First-principles data

1. Ba2CaF6 (P-3m1), (11-20) surface plane, 8.5 Å thick: HSE06@PBE electron affinity 0.73 eV
2. Ge2Sn (P-3m1): PET-MAD-S 1.6 (machine-learned potential) volume 27.1 Å³/atom
3. Ta2HfSi6 (C222), (001) surface plane, 6.6 Å thick: GGA-PBEsol mean distance to the nearest neighbour 2.578 Å, distance between the film's outermost nuclei 4.533 Å, shortest distance between two atoms 2.537 Å
4. WMoSSe3 (P3m1), Sb atom occupying a Mo lattice site, 1 of 4 replaced: PBE+D3(BJ) substitution energy 4.62 eV
5. BiSb3Se2Te4 (R3m): PET-MAD-S 1.6+D3(BJ) (machine-learned potential) shear modulus (Hill average) 19.07 GPa, Young's modulus (Hill average) 48.23 GPa, elastic constant C11 67.91 GPa, elastic constant C12 21.77 GPa, elastic constant C13 22.33 GPa, elastic constant C33 44.67 GPa
6. LiGaO2 (lithium gallium oxide) (P4/mmm), (110) surface plane, 8.5 Å thick: r²SCAN (remark: doubtful: it includes the strain energy of another functional's geometry) surface energy 0.76 J/m2
7. TaIrSi (Pnma): GGA-PBEsol lattice constant a 6.366 Å, lattice constant b 3.777 Å, lattice constant c 7.257 Å [expt.: a = 6.381, b = 3.787, c = 7.268 Å (diffraction, on the paper's own axes)]
8. PbGeAs2 (Cm), 2D slab, 1L: r²SCAN (remark: doubtful) ionization potential 5.17 eV
9. ZrSiS (zirconium silicon sulfide) (P4/nmm): GGA-PBEsol (remark: doubtful: it includes the strain energy of another functional's geometry) formation energy -1.35 eV/atom
10. GeSb2SeTe3 (R3m): rev-vdW-DF2 (remark: doubtful: the gap is so narrow that the bands may be inverted) electron effective mass 0.14 m_e
11. ZrTiSn2S4Se4, sheet: HSE (remark: doubtful) ionization potential 6.27 eV
12. Au4Br3Cl (Imm2): GGA-PBEsol electron effective mass 0.17 m_e